DFT results

Mg₂Hg₅Te₇ in #166 by r²SCAN → formation energy -0.29 eV/atom
wolframite-type magnesium tungsten oxide by GW (G₀W₀@r²SCAN) → calculated smallest direct gap 5.444 eV [expt.: band gap 4.06 eV (wolframite, monoclinic)]